Computed values

ordered Zn0.5Cd0.5Ga0.5Al1.5O4 (No. 160), (0001) biaxial strain, ε = +1.5% by DFT-PBEsol => wavenumber of the lowest-lying optical phonon at the Brillouin zone centre (negative if imaginary) 144.5 cm-1
HfSSe (No. 156), [1-100]–[11-20] shear strain: +1.5% by DFT (LDA) => wavenumber of the lowest-lying optical phonon at the Brillouin zone centre (negative if imaginary) 108.8 cm-1
Co6Zn2CSe (P4/mmm) by MACE-MPA-0 (machine-learned potential) => wavenumber of the lowest-lying optical phonon at the Brillouin zone centre (negative if imaginary) -223.4 cm-1
hexagonal Gd2O3 (No. 164) by rigid-ion Morse (force field) => wavenumber of the lowest-lying optical phonon at the Brillouin zone centre (negative if imaginary) 89.08 cm-1
Ga2PSb (P3m1), on the lattice of Al2PSb by PET-MAD-S 1.6 (machine-learned potential) => wavenumber of the lowest-lying optical phonon at the Brillouin zone centre (negative if imaginary) 61.41 cm-1
CsCl-type SiRu, (001) biaxial strain, ε = +1.6% by AM05 => wavenumber of the lowest-lying optical phonon at the Brillouin zone centre (negative if imaginary) 225.2 cm-1
YSc2In2N5 (No. 166) by MACE-MPA-0 (machine-learned potential) => wavenumber of the lowest-lying optical phonon at the Brillouin zone centre (negative if imaginary) 66.12 cm-1
Pb3C2Ge (No. 119) by DFT-PBE => wavenumber of the lowest-lying optical phonon at the Brillouin zone centre (negative if imaginary) 35.52 cm-1
zinc-blende AlP, (001) biaxial strain, ε = +1.5% by GFN1-xTB (tight binding) => wavenumber of the lowest-lying optical phonon at the Brillouin zone centre (negative if imaginary) 358.2 cm-1
alpha-quartz GeO2, (0001) biaxial strain, ε = +2.4% by DFT-PBE => wavenumber of the lowest-lying optical phonon at the Brillouin zone centre (negative if imaginary) 103.0 cm-1, relative permittivity ε_r (electronic contribution, averaged over directions) 3.069, mean long-wavelength refractive index 1.752, birefringence n_∥ − n_⊥ relative to the optic axis 0.014; vs expt.: unstrained GeO2 (P42/mnm): electronic permittivity 4.1 (in the basal plane); unstrained GeO2 (hexagonal, P3121): size of the birefringence 0.04; unstrained GeO2 (quartz, P3121): refractive index 1.735
NaVO2 (R-3m) by SevenNet-l3i5+D3(BJ) (machine-learned potential) (remark: not the ground state) => wavenumber of the lowest-lying optical phonon at the Brillouin zone centre (negative if imaginary) 155.2 cm-1
hexagonal ZnTe (No. 186) by DFT-PBEsol => wavenumber of the lowest-lying optical phonon at the Brillouin zone centre (negative if imaginary) 44.39 cm-1
HfTiGe2 (R-3m) by PET-OMat-S (machine-learned potential) => wavenumber of the lowest-lying optical phonon at the Brillouin zone centre (negative if imaginary) 146.1 cm-1
2H-Si0.5Ge0.5, -1.2% uniaxial deformation along [11-20] by BLYP => wavenumber of the lowest-lying optical phonon at the Brillouin zone centre (negative if imaginary) 77.47 cm-1
BN (No. 187), (0001) biaxial strain, ε = +1% by DFT (LDA) => wavenumber of the lowest-lying optical phonon at the Brillouin zone centre (negative if imaginary) 44.35 cm-1
TiSiO4 (No. 65), (010) biaxial strain, ε = +1.5% by DFT-PBE => wavenumber of the lowest-lying optical phonon at the Brillouin zone centre (negative if imaginary) -139.7 cm-1
W2C (No. 60), -0.8% uniaxial deformation along [001] by PET-OMat-S (machine-learned potential) => wavenumber of the lowest-lying optical phonon at the Brillouin zone centre (negative if imaginary) 102.9 cm-1
2H-SnS2 (No. 164), +0.5% uniaxial deformation along [1-100] by PBE+D3(BJ) => wavenumber of the lowest-lying optical phonon at the Brillouin zone centre (negative if imaginary) 197.3 cm-1
ordered Cd0.5Zn0.5Sc2O4 (No. 216) by DFT-PBEsol => wavenumber of the lowest-lying optical phonon at the Brillouin zone centre (negative if imaginary) 115.9 cm-1, relative permittivity ε_r (electronic contribution, averaged over directions) 4.579, mean long-wavelength refractive index 2.140, birefringence n_∥ − n_⊥ relative to the optic axis 0.000
NiCu2Al (No. 216), at a pressure of 6 GPa by EAM (force field) => wavenumber of the lowest-lying optical phonon at the Brillouin zone centre (negative if imaginary) 187.7 cm-1
Cd3PAs (No. 67) by PET-MAD-S 1.6 (machine-learned potential) => wavenumber of the lowest-lying optical phonon at the Brillouin zone centre (negative if imaginary) -59.54 cm-1
tetragonal SiS2 (No. 122) by DFT-PBE => wavenumber of the lowest-lying optical phonon at the Brillouin zone centre (negative if imaginary) 115.2 cm-1
ordered Hg0.5Zn0.5Se (No. 160) by DFT-PBE => wavenumber of the lowest-lying optical phonon at the Brillouin zone centre (negative if imaginary) 50.98 cm-1
YPtBi (F-43m), -4.5% biaxial strain in the (111) plane by revPBE => wavenumber of the lowest-lying optical phonon at the Brillouin zone centre (negative if imaginary) 102.7 cm-1